| crystal | space group | system | method | volume [Å³ per atom] | measured |
|---|---|---|---|---|---|
| BrCl2I3Y2 | P1, #1 | - | DFT-LDA | 36 | - |
| In2Pd3Zn | P4/mmm | - | HSE06 hybrid DFT | 16 | - |
| La3STe2 | P-3m1, #164 | at 4 GPa | PET-OMat-S (machine-learned potential) | 29 | - |
| Cs2Li4Br5Cl | I-42m | - | PET-OMAD-S (machine-learned potential) | 28 | - |
| Al3CoGe2Sc3 | P-62m, #189 | +0.5% biaxial strain in the (10-10) plane | DFT-LDA | 16 | - |
| HfMg5 | Cmmm | - | r2SCAN meta-GGA | 22 | - |
| B19 AuTi martensite | - | -2% biaxial strain in the (100) plane | r2SCAN meta-GGA | 16 | unstrained AuTi (Pm-3m): volume 17.23 Å³/atom (diffraction) |
| Al2As3Ga | Immm, #71 | - | r2SCAN meta-GGA | 19 | - |
| Ir2Cu2Pd | R-3m | - | HSE06 hybrid DFT | 14 | - |
| Hg6MgTe7 | R3m, #160 | - | BEEF-vdW | 38 | - |
| K2O8SSe | P1, #1 | - | GGA-PBEsol | 17 | - |
| C2TiW2 | Immm, #71 | - | PET-OMAD-S (machine-learned potential) | 12 | - |